When half-Heusler lithium zinc phosphide (temperature: 300) is calculated with Boltzmann equation in r2SCAN, the orientationally averaged κ_lat at 300 K from r2SCAN is 9.1 W m⁻¹ K⁻¹, the lowest directional κL at 300 K (r2SCAN, phonon BTE) is 9.09 W m⁻¹ K⁻¹, the κL anisotropy (max/min) at 300 K from the r²SCAN phonon BTE is 1.00, the average relative linewidth ⟨Γ/ω⟩ at 300 K from the r2SCAN phonon Boltzmann equation is 2.90 % and the relative coherence contribution to the lattice thermal conductivity at 300 K (BTE, r2SCAN) is 1.00 %.

We ran DFT (r2SCAN) on Be2GaF7 (R-3) and found that its rigidity modulus is 27 GPa and its Young's modulus (Y) is 61 GPa.

We ran DFT (r2SCAN) on MgSnO2F2 (Pmmm) and found that its volume is 11.7 Å³ per atom.

When Gd2CoIrB4 (Pmn21) is calculated with hybrid DFT (HSE06), the calculated smallest valence-to-conduction band separation at the same k-point is 0.70 eV.

We ran r2SCAN+rVV10 on Zn2AuAlTe4(101) (I-42m) (remark: perhaps lowered by a distortion) and found that its E_surf is 0.43 J m⁻².

We ran r2SCANh on Ir5Ta9O30 (C2) and found that its static relative permittivity is 31.5.

When ordered GaSb0.5As0.5(120) (Pmn2_1) is calculated with r2SCAN+rVV10, the E_surf is 0.64 J m⁻².

When Sn23O44 (C2/m) is calculated with hybrid DFT (HSE06), the calculated smallest valence-to-conduction band separation at the same k-point is 2.30 eV.

When Li2SrSiTe4 (P3_121) is calculated with r2SCAN+rVV10, the rigidity modulus is 13 GPa and the Young's modulus (Y) is 34 GPa.

We ran r2SCAN+rVV10 on CsPb2I5 (Cmmm) and found that its lowest optical phonon frequency is 13 cm⁻¹, its maximum zone-center phonon frequency with LO-TO splitting is 132 cm⁻¹ and its Cs vibrational wavenumber (in phase with its own images) is 28 cm⁻¹.

When Pb4MgS5 (C2/m) is calculated with r2SCAN+rVV10, the density ρ is 6.86 g cm⁻³ and the cohesive energy is 3.80 eV/atom.

We ran DFT (r2SCAN) on CrB-type CaSi (Cmcm) and found that its volume is 23.6 Å³ per atom. Experiment gives it a volume of 24.22 Å³/atom (diffraction).